{"compound": "double perovskite BaMn2O6Pr", "method": "PBE+U", "formation enthalpy [eV/atom]": -2.7}
{"compound": "monoclinic CMo2N2Ta", "space_group": "Cm", "system": "under biaxial strain of +0.8% in the (100) plane", "method": "PBEsol", "longest center-to-vertex distance in the C coordination polyhedron [Å]": 2.235, "ε⊥ (normal to the (100) plane) [%]": -0.440}
{"compound": "PbZn4S5", "space_group": "R3m", "method": "PBEsol", "volume [Å³ per atom]": 21}
{"compound": "tetragonal MoO6Re", "space_group": "P4/mmm", "system": "in the CrMoO6 lattice", "method": "PBE", "density of electronic states g(E) within roughly 0.2 eV on either side of the Fermi level [states/eV per atom]": 0.147}
{"compound": "monoclinic AuCu3Sn4", "space_group": "C2/m", "method": "PBEsol", "volume [Å³ per atom]": 20}
{"compound": "orthorhombic KLaO6Zr2", "space_group": "Pmm2", "method": "PBE", "cell length a [Å]": 4.136, "cell parameter along the b axis [Å]": 8.369, "length of lattice vector c [Å]": 4.190, "density [g/cm³]": 5.225, "average nearest-neighbor distance [Å]": 2.193}
{"compound": "MgZnO2", "space_group": "P3m1", "system": "+3% biaxial strain in the (0001) plane, other dimensions held", "method": "r2SCAN", "remark": "doubtful: it includes the strain energy of another functional's geometry", "strain-induced change in total energy [meV per atom]": 41.22}
{"compound": "trigonal Al2CdO6Sn", "space_group": "P-3m1", "system": "under biaxial strain of +1.5% in the (0001) plane", "method": "rev-vdW-DF2", "volume [Å³ per atom]": 12}
{"compound": "WMoTe4", "space_group": "Cm", "system": "+2% biaxial strain in the (100) plane", "method": "rev-vdW-DF2", "volume [Å³ per atom]": 26}
{"compound": "monoclinic Cd4HgS2Te3", "space_group": "Cm", "method": "Stillinger-Weber (force field)", "compression modulus [GPa]": 50}
{"compound": "fluorite-type nickel disilicide", "system": "+3.6% strain along [001], no Poisson relaxation", "method": "PBEsol", "density of electronic states g(E) within roughly 0.2 eV on either side of the Fermi level [states/eV per atom]": 0.304, "average electron speed at the Fermi level [10⁵ m/s]": 6.831, "strain-induced change in total energy [meV per atom]": 9.760, "σ_uniaxial (tensile > 0) [GPa]": 6.588}
{"compound": "monoclinic ordered CdS0.5Se0.5", "space_group": "Cm", "system": "Cm ordering, 44% unlike pairs", "method": "PET-OMAD-S (machine-learned potential)", "volume [Å³ per atom]": 26}
{"compound": "Ga5NSb4", "space_group": "P4/mmm", "method": "LDA", "volume [Å³ per atom]": 21}
{"compound": "HfS2Se2Sn", "system": "2D slab, ε_biax = -0.8% in plane", "method": "vdW-DF-C09", "density of electronic states g(E) within roughly 0.2 eV on either side of the Fermi level [states/eV per atom]": 0.177, "strain-induced change in total energy [meV per atom]": 1.320, "mean in-plane 2D stress (positive = tensile) [N/m]": -0.671}
{"compound": "monoclinic CGe2OS", "space_group": "Cc", "method": "MS2", "remark": "doubtful: it includes the strain energy of another functional's geometry", "formation enthalpy [eV/atom]": -0.2}
{"compound": "trigonal Al3B2InN6", "space_group": "P3m1", "method": "PBE", "orientationally averaged effective hole mass (harmonic average) [m_e]": 0.848}
{"compound": "CCTO (CCTO)", "system": "under biaxial strain of +0.75% in the (001) plane", "method": "PBE", "volume [Å³ per atom]": 10, "observed": "unstrained CaCu3Ti4O12 (Im-3): volume = 10.01 Å³/atom (diffraction)"}
{"compound": "cubic calcium fluoride", "system": "at 2.5 GPa", "method": "PBE0@PBE", "calculated minimum vertical band gap [eV]": 10.81, "observed": "CaF2 (Fm-3m) at ambient pressure: smallest direct gap = 12.1 eV (far-UV reflectance)"}
{"compound": "orthorhombic bismuth antimonate", "space_group": "Cmmm", "system": "under biaxial strain of +1.6% in the (001) plane", "method": "PBEsol", "electron effective mass [m_e]": 0.71}
{"compound": "cubic lithium perrhenate", "space_group": "Fd-3m", "method": "PBEsol", "formation enthalpy [eV/atom]": -1.9, "observed": "LiReO4 (phase not stated): formation enthalpy = -253.4 kcal/mol, or -1.831 eV/atom (298 K)"}
{"compound": "tetragonal CdCu2Te4Ti", "space_group": "I-42m", "method": "PET-MAD-S 1.6 (machine-learned potential)", "volume [Å³ per atom]": 29}
{"compound": "trigonal ordered Ga0.75Al0.25N", "space_group": "P3m1", "method": "HSE06@PBE", "calculated electronic band gap [eV]": 3.4, "observed": "Ga0.75Al0.25N (alloy): optical gap = 4.2 eV (film, nanostructure, 10 K, approximate absorption edge, waveguide layer in GaN quantum dot heterostructure, photoluminescence excitation)"}
{"compound": "trigonal Al2Si2Y", "space_group": "P-3m1", "system": "ε_[1-100] = -1.2%, uniaxial", "method": "PET-OMat-S (machine-learned potential)", "volume [Å³ per atom]": 20, "observed": "unstrained Al2Si2Y (P-3m1): volume = 20.06 Å³/atom (diffraction)"}
{"compound": "monoclinic ordered Sc0.5Ga0.5N", "space_group": "C2/m", "system": "under biaxial strain of +3% in the (001) plane", "method": "PET-MAD-S 1.6 (machine-learned potential)", "volume [Å³ per atom]": 11}
{"compound": "TiGeSi2O8", "space_group": "Immm", "system": "+1% biaxial strain in the (100) plane", "method": "PBEsol", "calculated electronic band gap [eV]": 1.7}
{"compound": "cubic CsO6Te2", "space_group": "Fd-3m", "method": "PBE", "volume [Å³ per atom]": 16, "observed": "volume = 15.27 Å³/atom (233 K, diffraction)"}
{"compound": "orthorhombic AlGaGe2Li2", "space_group": "Ima2", "method": "PET-OMat-S (machine-learned potential)", "shear sound speed (polycrystalline) [km s⁻¹]": 3.507, "elastic Debye temperature θD [K]": 437.4}
{"compound": "face-centered cubic elemental silver", "method": "rSCAN", "volume [Å³ per atom]": 17, "observed": "volume = 16.87 Å³/atom (diffraction)"}
{"compound": "S4SnZr", "system": "2D slab, uniaxially strained in-plane by -1%, normal to a shortest lattice vector", "method": "HSE06", "calculated minimum vertical band gap [eV]": 1.788}
{"compound": "trigonal ordered W0.5Mo0.5N", "space_group": "P3m1", "system": "P3m1 ordering, 6% unlike pairs", "method": "PBEsol", "formation enthalpy [eV/atom]": -0.5}
{"compound": "monoclinic Al2PSbZr4", "space_group": "Pm", "system": "under biaxial strain of -1.5% in the (001) plane", "method": "PBEsol", "volume [Å³ per atom]": 19}
{"compound": "rock-salt SrO", "space_group": "Fm-3m", "method": "RPBE", "volume [Å³ per atom]": 18, "observed": "volume = 17.01 Å³/atom (diffraction)"}